{"compound": "C40H42", "space_group": "P-1, #2", "measured": "C40H42 (P-1): optical gap = 2.47 eV (film, optical absorption onset)", "method": "DD-RSH-CAM", "calculated minimum direct energy gap [eV]": 3.283}